How well do first-principles methods describe ZrF4·3H2O (P-1)?

### Volume
| source | value | notes |
|---|---|---|
| r2SCAN+rVV10 | 8.91 Å³/atom | calculated |
| measured | 9.37 Å³/atom | diffraction |

### Density
| source | value | notes |
|---|---|---|
| r2SCAN+rVV10 | 2.94 g/cm³ | calculated |
| measured | 2.792 g/cm³ | single crystal |